Calculated properties

Task: estimate the DFT (r2SCAN) result for CaSi7N10 (Pc).
Answer: frequency of the strongest Raman-active phonon 161 cm-1, percentage share of the strongest Raman line in the spectrum's area 15, scattering efficiency of the strongest Raman line 27 ×10⁻⁹ per cm per sr, combined scattering efficiency of all Raman-active modes 190 ×10⁻⁹ per cm per sr and average high-frequency dielectric constant ε_∞ 3.87

Task: estimate the r2SCAN+rVV10 and r2SCAN result for AgCd2InS4 (I-42m).
Answer: frequency of the strongest Raman-active phonon 252 cm-1, percentage share of the strongest Raman line in the spectrum's area 45, scattering efficiency of the strongest Raman line 2000 ×10⁻⁹ per cm per sr, combined scattering efficiency of all Raman-active modes 4400 ×10⁻⁹ per cm per sr and average high-frequency dielectric constant ε_∞ 5.99

Q: What does DFT (r2SCAN) give for MgZnSi2P4 (I-4)?
A: The frequency of the strongest Raman-active phonon is 195 cm-1, the percentage share of the strongest Raman line in the spectrum's area is 38, the scattering efficiency of the strongest Raman line is 520 ×10⁻⁹ per cm per sr, the combined scattering efficiency of all Raman-active modes is 1400 ×10⁻⁹ per cm per sr and the average high-frequency dielectric constant ε_∞ is 8.62.

Task: estimate the r2SCAN+rVV10 and r2SCAN result for α-Bi2O2(SeO3).
Answer: frequency of the strongest Raman-active phonon 817 cm-1, percentage share of the strongest Raman line in the spectrum's area 14, scattering efficiency of the strongest Raman line 330 ×10⁻⁹ per cm per sr, combined scattering efficiency of all Raman-active modes 2400 ×10⁻⁹ per cm per sr and average high-frequency dielectric constant ε_∞ 4.78

Task: estimate the r2SCAN+rVV10 and r2SCAN result for BaBS3 (P1).
Answer: frequency of the strongest Raman-active phonon 54 cm-1, percentage share of the strongest Raman line in the spectrum's area 10, scattering efficiency of the strongest Raman line 160 ×10⁻⁹ per cm per sr, combined scattering efficiency of all Raman-active modes 1600 ×10⁻⁹ per cm per sr and average high-frequency dielectric constant ε_∞ 4.43

Q: What does DFT (r2SCAN) give for hexagonal Tl3AsO4 (thallous arsenate) (P63, hexagonal)?
A: The frequency of the strongest Raman-active phonon is 81 cm-1, the percentage share of the strongest Raman line in the spectrum's area is 28, the scattering efficiency of the strongest Raman line is 330 ×10⁻⁹ per cm per sr, the combined scattering efficiency of all Raman-active modes is 1200 ×10⁻⁹ per cm per sr and the average high-frequency dielectric constant ε_∞ is 4.25.

Q: What does DFT (r2SCAN) give for orthorhombic Ba5(BO3)3Br (C2221, orthorhombic)?
A: The frequency of the strongest Raman-active phonon is 255 cm-1, the percentage share of the strongest Raman line in the spectrum's area is 12, the scattering efficiency of the strongest Raman line is 17 ×10⁻⁹ per cm per sr, the combined scattering efficiency of all Raman-active modes is 140 ×10⁻⁹ per cm per sr and the average high-frequency dielectric constant ε_∞ is 3.16.

Task: estimate the r2SCAN+rVV10 and r2SCAN result for orthorhombic ZrP2S6 (Fdd2, orthorhombic).
Answer: frequency of the strongest Raman-active phonon 389 cm-1, percentage share of the strongest Raman line in the spectrum's area 30, scattering efficiency of the strongest Raman line 950 ×10⁻⁹ per cm per sr, combined scattering efficiency of all Raman-active modes 3200 ×10⁻⁹ per cm per sr and average high-frequency dielectric constant ε_∞ 4.95

Q: What does DFT (r2SCAN) give for Li2CdSiS4 (Pmn21)?
A: The frequency of the strongest Raman-active phonon is 254 cm-1, the percentage share of the strongest Raman line in the spectrum's area is 16, the scattering efficiency of the strongest Raman line is 110 ×10⁻⁹ per cm per sr, the combined scattering efficiency of all Raman-active modes is 710 ×10⁻⁹ per cm per sr and the average high-frequency dielectric constant ε_∞ is 4.35.

Q: What does DFT (r2SCAN) give for rhombohedral Rb2LiGaF6 (R-3m, rhombohedral)?
A: The frequency of the strongest Raman-active phonon is 521 cm-1, the percentage share of the strongest Raman line in the spectrum's area is 41, the scattering efficiency of the strongest Raman line is 13 ×10⁻⁹ per cm per sr, the combined scattering efficiency of all Raman-active modes is 31 ×10⁻⁹ per cm per sr and the average high-frequency dielectric constant ε_∞ is 2.14.

Q: What does r2SCAN+rVV10 and r2SCAN give for orthorhombic SrTeSe2 (Pmn21, orthorhombic)?
A: The frequency of the strongest Raman-active phonon is 167 cm-1, the percentage share of the strongest Raman line in the spectrum's area is 23, the scattering efficiency of the strongest Raman line is 72000 ×10⁻⁹ per cm per sr, the combined scattering efficiency of all Raman-active modes is 310000 ×10⁻⁹ per cm per sr and the average high-frequency dielectric constant ε_∞ is 9.81.

Q: What does DFT (r2SCAN) give for monoclinic CaHfSi2O7 (C2, monoclinic)?
A: The frequency of the strongest Raman-active phonon is 439 cm-1, the percentage share of the strongest Raman line in the spectrum's area is 11, the scattering efficiency of the strongest Raman line is 12 ×10⁻⁹ per cm per sr, the combined scattering efficiency of all Raman-active modes is 100 ×10⁻⁹ per cm per sr and the average high-frequency dielectric constant ε_∞ is 3.11.

Q: What does DFT (r2SCAN) give for rhombohedral CsZn2(BO3)Cl2 (R32, rhombohedral)?
A: The frequency of the strongest Raman-active phonon is 89 cm-1, the percentage share of the strongest Raman line in the spectrum's area is 69, the scattering efficiency of the strongest Raman line is 76 ×10⁻⁹ per cm per sr, the combined scattering efficiency of all Raman-active modes is 110 ×10⁻⁹ per cm per sr and the average high-frequency dielectric constant ε_∞ is 2.42.

Q: What does r2SCAN+rVV10 and r2SCAN give for monocarbonate AFm (Ca4Al2(CO3)(OH)12·5H2O)?
A: The frequency of the strongest Raman-active phonon is 3171 cm-1, the percentage share of the strongest Raman line in the spectrum's area is 7, the scattering efficiency of the strongest Raman line is 18 ×10⁻⁹ per cm per sr, the combined scattering efficiency of all Raman-active modes is 240 ×10⁻⁹ per cm per sr and the average high-frequency dielectric constant ε_∞ is 2.50.

Q: What does DFT (r2SCAN) give for BaTiTeO6 (P312)?
A: The frequency of the strongest Raman-active phonon is 693 cm-1, the percentage share of the strongest Raman line in the spectrum's area is 45, the scattering efficiency of the strongest Raman line is 340 ×10⁻⁹ per cm per sr, the combined scattering efficiency of all Raman-active modes is 750 ×10⁻⁹ per cm per sr and the average high-frequency dielectric constant ε_∞ is 3.70.

Task: estimate the DFT (r2SCAN) result for monoclinic LaV3O9 (P21/m, monoclinic).
Answer: frequency of the strongest Raman-active phonon 994 cm-1, percentage share of the strongest Raman line in the spectrum's area 22, scattering efficiency of the strongest Raman line 550 ×10⁻⁹ per cm per sr, combined scattering efficiency of all Raman-active modes 2500 ×10⁻⁹ per cm per sr and average high-frequency dielectric constant ε_∞ 4.30

Q: What does DFT (r2SCAN) give for tetragonal AgBiCr4O14 (I4, tetragonal)?
A: The frequency of the strongest Raman-active phonon is 968 cm-1, the percentage share of the strongest Raman line in the spectrum's area is 27, the scattering efficiency of the strongest Raman line is 2000 ×10⁻⁹ per cm per sr, the combined scattering efficiency of all Raman-active modes is 7600 ×10⁻⁹ per cm per sr and the average high-frequency dielectric constant ε_∞ is 4.84.

Q: What does DFT (r2SCAN) give for monoclinic BaSeO3 (barium selenite) (P21/m, monoclinic)?
A: The frequency of the strongest Raman-active phonon is 803 cm-1, the percentage share of the strongest Raman line in the spectrum's area is 39, the scattering efficiency of the strongest Raman line is 210 ×10⁻⁹ per cm per sr, the combined scattering efficiency of all Raman-active modes is 540 ×10⁻⁹ per cm per sr and the average high-frequency dielectric constant ε_∞ is 3.19.

Q: What does r2SCAN+rVV10 and r2SCAN give for Ag3NbTe2S2 (Cmm2)?
A: The frequency of the strongest Raman-active phonon is 205 cm-1, the percentage share of the strongest Raman line in the spectrum's area is 24, the scattering efficiency of the strongest Raman line is 1800 ×10⁻⁹ per cm per sr, the combined scattering efficiency of all Raman-active modes is 7300 ×10⁻⁹ per cm per sr and the average high-frequency dielectric constant ε_∞ is 6.12.

Q: What does r2SCAN+rVV10 and r2SCAN give for AgGaSiSe4 (I-4)?
A: The frequency of the strongest Raman-active phonon is 135 cm-1, the percentage share of the strongest Raman line in the spectrum's area is 32, the scattering efficiency of the strongest Raman line is 1900 ×10⁻⁹ per cm per sr, the combined scattering efficiency of all Raman-active modes is 5900 ×10⁻⁹ per cm per sr and the average high-frequency dielectric constant ε_∞ is 6.95.

Q: What does DFT (r2SCAN) give for Ge3N4 (I-43d)?
A: The frequency of the strongest Raman-active phonon is 234 cm-1, the percentage share of the strongest Raman line in the spectrum's area is 72, the scattering efficiency of the strongest Raman line is 150 ×10⁻⁹ per cm per sr, the combined scattering efficiency of all Raman-active modes is 200 ×10⁻⁹ per cm per sr and the average high-frequency dielectric constant ε_∞ is 5.31.

Task: estimate the DFT (r2SCAN) result for monoclinic Sn2OF5 (C2/m, monoclinic).
Answer: frequency of the strongest Raman-active phonon 600 cm-1, percentage share of the strongest Raman line in the spectrum's area 59, scattering efficiency of the strongest Raman line 680 ×10⁻⁹ per cm per sr, combined scattering efficiency of all Raman-active modes 1100 ×10⁻⁹ per cm per sr and average high-frequency dielectric constant ε_∞ 2.87

Task: estimate the DFT (r2SCAN) result for monoclinic TiSnO4 (Cm, monoclinic).
Answer: frequency of the strongest Raman-active phonon 153 cm-1, percentage share of the strongest Raman line in the spectrum's area 15, scattering efficiency of the strongest Raman line 320 ×10⁻⁹ per cm per sr, combined scattering efficiency of all Raman-active modes 2200 ×10⁻⁹ per cm per sr and average high-frequency dielectric constant ε_∞ 5.13

Task: estimate the DFT (r2SCAN) result for orthorhombic CaLu2O4 (Pnma, orthorhombic).
Answer: frequency of the strongest Raman-active phonon 59 cm-1, percentage share of the strongest Raman line in the spectrum's area 17, scattering efficiency of the strongest Raman line 30 ×10⁻⁹ per cm per sr, combined scattering efficiency of all Raman-active modes 180 ×10⁻⁹ per cm per sr and average high-frequency dielectric constant ε_∞ 4.00

Q: What does r2SCAN+rVV10 and r2SCAN give for Bi3AsS6 (Cmc21)?
A: The frequency of the strongest Raman-active phonon is 81 cm-1, the percentage share of the strongest Raman line in the spectrum's area is 14, the scattering efficiency of the strongest Raman line is 13000 ×10⁻⁹ per cm per sr, the combined scattering efficiency of all Raman-active modes is 95000 ×10⁻⁹ per cm per sr and the average high-frequency dielectric constant ε_∞ is 11.45.

Task: estimate the DFT (r2SCAN) result for cubic VRhSn (F-43m, cubic).
Answer: frequency of the strongest Raman-active phonon 199 cm-1, percentage share of the strongest Raman line in the spectrum's area 96, scattering efficiency of the strongest Raman line 38000 ×10⁻⁹ per cm per sr, combined scattering efficiency of all Raman-active modes 40000 ×10⁻⁹ per cm per sr and average high-frequency dielectric constant ε_∞ 29.81

Q: What does r2SCAN+rVV10 and r2SCAN give for tetragonal Al2GeTe (I-42d, tetragonal)?
A: The frequency of the strongest Raman-active phonon is 293 cm-1, the percentage share of the strongest Raman line in the spectrum's area is 48, the scattering efficiency of the strongest Raman line is 2000 ×10⁻⁹ per cm per sr, the combined scattering efficiency of all Raman-active modes is 4100 ×10⁻⁹ per cm per sr and the average high-frequency dielectric constant ε_∞ is 10.04.

Q: What does DFT (r2SCAN) give for tetragonal ordered ZnSe0.5S0.5 (P-4m2, tetragonal)?
A: The frequency of the strongest Raman-active phonon is 205 cm-1, the percentage share of the strongest Raman line in the spectrum's area is 63, the scattering efficiency of the strongest Raman line is 48 ×10⁻⁹ per cm per sr, the combined scattering efficiency of all Raman-active modes is 75 ×10⁻⁹ per cm per sr and the average high-frequency dielectric constant ε_∞ is 5.91.

Task: estimate the DFT (r2SCAN) result for Bi12SiO20 (I23).
Answer: frequency of the strongest Raman-active phonon 352 cm-1, percentage share of the strongest Raman line in the spectrum's area 49, scattering efficiency of the strongest Raman line 1300 ×10⁻⁹ per cm per sr, combined scattering efficiency of all Raman-active modes 2600 ×10⁻⁹ per cm per sr and average high-frequency dielectric constant ε_∞ 5.24
As measured, it has an electronic permittivity of 5.7 (long-wavelength limit of the refractive index squared).

Q: What does DFT (r2SCAN) give for tetragonal Zr2Pt2AlBi (I-42d, tetragonal)?
A: The frequency of the strongest Raman-active phonon is 115 cm-1, the percentage share of the strongest Raman line in the spectrum's area is 30, the scattering efficiency of the strongest Raman line is 3900 ×10⁻⁹ per cm per sr, the combined scattering efficiency of all Raman-active modes is 13000 ×10⁻⁹ per cm per sr and the average high-frequency dielectric constant ε_∞ is 17.32.

Task: estimate the DFT (r2SCAN) result for monoclinic Ca3AlN3 (P21/c, monoclinic).
Answer: frequency of the strongest Raman-active phonon 85 cm-1, percentage share of the strongest Raman line in the spectrum's area 16, scattering efficiency of the strongest Raman line 100 ×10⁻⁹ per cm per sr, combined scattering efficiency of all Raman-active modes 670 ×10⁻⁹ per cm per sr and average high-frequency dielectric constant ε_∞ 5.27

Task: estimate the r2SCAN+rVV10 and r2SCAN result for Ba2Ca2SbAsO (I4mm).
Answer: frequency of the strongest Raman-active phonon 116 cm-1, percentage share of the strongest Raman line in the spectrum's area 51, scattering efficiency of the strongest Raman line 1300 ×10⁻⁹ per cm per sr, combined scattering efficiency of all Raman-active modes 2600 ×10⁻⁹ per cm per sr and average high-frequency dielectric constant ε_∞ 7.78